- tetragonal FeCoNi in I4mm: PET-OMat-S (machine-learned potential) bulk modulus 170 GPa [experiment: FeCoNi (alloy, Fm-3m): bulk modulus 177 GPa (from single-crystal sound velocities)]
- RuGa in Pm-3m, on the lattice of RuSi: DFT-PBEsol bulk modulus 332 GPa
- AlAs: PBE+D3(BJ) bulk modulus 72 GPa [experiment: bulk modulus 77 GPa (zincblende)]
- Ti3Pb2S2 in R-3m: DFT (LDA) bulk modulus 77 GPa
- rhombohedral BaTiO₃: rigid-ion Morse (force field) (remark: doubtful) bulk modulus 163 GPa [experiment: bulk modulus 124 GPa (rhombohedral perovskite, 175 K, high-pressure neutron powder diffraction)]
- cubic MoTi₂Al in Fm-3m: PET-OMat-S (machine-learned potential) bulk modulus 147 GPa
- cubic Ba₂LaTaO₆ in Fm-3m: PET-MAD-S 1.6 (machine-learned potential) bulk modulus 124 GPa
- Ga7N2P5 in R3m: PET-OMat-S (machine-learned potential) bulk modulus 85 GPa
- orthorhombic HfTaNb₂N₄ in Pmm2: PET-OMat-S (machine-learned potential) bulk modulus 315 GPa
- Cd2SeTe in R3m: DFT-PBE bulk modulus 39 GPa
- MgAgAs-type LuNiSb: PET-OMat-S (machine-learned potential) bulk modulus 101 GPa
- cubic ordered Sn₀.₅Si₀.₅O₂ in F-43m: DFT-PBEsol bulk modulus 112 GPa